With HSE06 hybrid DFT, we obtain for the random-alloy phase of Ba$_{0.5}$Sr$_{0.5}$WO$_{4}$ (space group I4$_{1}$/a) a computed electronic band gap of 6.22 eV.
With r2SCAN+rVV10, we obtain for tetragonal FeLaB (space group P4/nmm) a computed electronic band gap of 0.00 eV.
With HSE06 hybrid DFT, we obtain for the random-alloy phase of Nb$_{0.75}$Ta$_{1.25}$O$_{5}$ (space group C2/c) a computed electronic band gap of 4.37 eV.
Calculations on tetragonal Zr$_{4}$HfN$_{4}$ (space group I4/m) with r2SCAN meta-GGA yield a computed electronic band gap of 0.00 eV.
Calculations on a random alloy of Ga0.969B0.031P (space group F-43m) with HSE06 hybrid DFT yield a computed electronic band gap of 2.22 eV.
With HSE06 hybrid DFT, we obtain for the random-alloy phase of AgGa$_{0.65}$In$_{0.35}$Te$_{2}$ (space group I$\bar{4}$2d) a computed electronic band gap of 1.13 eV.
With HSE06 hybrid DFT, we obtain for the random-alloy phase of AgGaSe$_{0.75}$S$_{1.25}$ (space group I$\bar{4}$2d) a computed electronic band gap of 1.86 eV.
With r2SCAN meta-GGA, we obtain for Sr3(BO3)2 (space group R-3c) a computed electronic band gap of 5.19 eV.
With r2SCAN meta-GGA, we obtain for tetragonal Al$_{4}$C$_{2}$SeS (space group I$\bar{4}$) a computed electronic band gap of 1.87 eV.
Calculations on the random-alloy phase of Zn$_{0.25}$Ge$_{0.75}$Se (space group Pnma) with HSE06 hybrid DFT yield a computed electronic band gap of 1.92 eV.
Calculations on the random-alloy phase of ZnTe$_{0.022}$O$_{0.978}$ (space group F$\bar{4}$3m) with HSE06 hybrid DFT yield a computed electronic band gap of 1.76 eV.
With r2SCAN meta-GGA, we obtain for Nb5B6 (space group Cmmm) a computed electronic band gap of 0.00 eV.
Calculations on the random-alloy phase of TaNbO$_{5}$ (space group C2/c) with HSE06 hybrid DFT yield a computed electronic band gap of 4.30 eV.
Calculations on tetragonal ordered Mg$_{0.5}$Zn$_{0.5}$Se (space group I$\bar{4}$2d) with r2SCAN+rVV10 yield a computed electronic band gap of 2.58 eV.
Calculations on the random-alloy phase of Sn$_{0.05}$Zr$_{0.95}$O$_{2}$ (space group P2$_{1}$/c) with HSE06 hybrid DFT yield a computed electronic band gap of 5.05 eV.
Calculations on the random-alloy phase of Cu$_{2}$Zn$_{0.333}$Mg$_{0.667}$SiSe$_{4}$ (space group Pmn2$_{1}$) with HSE06 hybrid DFT yield a computed electronic band gap of 1.92 eV.
Calculations on the random-alloy phase of Ag$_{0.067}$Pt$_{0.933}$S (space group P4$_{2}$/mmc) with HSE06 hybrid DFT yield a computed electronic band gap of 0.39 eV.
Calculations on the random-alloy phase of B$_{0.067}$Ga$_{0.933}$P (space group P6$_{3}$mc) with HSE06 hybrid DFT yield a computed electronic band gap of 2.12 eV.
With HSE06 hybrid DFT, we obtain for the random-alloy phase of AlP$_{0.509}$Sb$_{0.491}$ (space group F$\bar{4}$3m) a computed electronic band gap of 1.67 eV.
Calculations on the random-alloy phase of As$_{2}$S$_{2.25}$O$_{0.75}$ (space group P2$_{1}$/c) with HSE06 hybrid DFT (remark: The cell didn't keep the structure that is given, since its atoms lie 0.36 Å (rms) from their sites, so its values are those of a distorted form) yield a computed electronic band gap of 3.00 eV.
With HSE06 hybrid DFT, we obtain for a random alloy of Mg0.625Cu0.375O (space group Fm-3m) (remark: The cell didn't keep the structure that is given, since it was strained by 5%, so its values are those of a distorted form) a computed electronic band gap of 3.08 eV.
With HSE06 hybrid DFT, we obtain for the random-alloy phase of Ag$_{0.125}$Cu$_{0.875}$GaS$_{2}$ (space group I$\bar{4}$2d) a computed electronic band gap of 2.11 eV.
With r2SCAN meta-GGA, we obtain for tetragonal Zn$_{3}$Ba$_{2}$As$_{2}$O$_{2}$ (space group I4/mmm) a computed electronic band gap of 0.65 eV.
Calculations on rhombohedral Ni$_{3}$Ca (space group R$\bar{3}$m) with r2SCAN meta-GGA yield a computed electronic band gap of 0.00 eV. In the lab, it shows a band gap of 0 eV (a metal, no gap).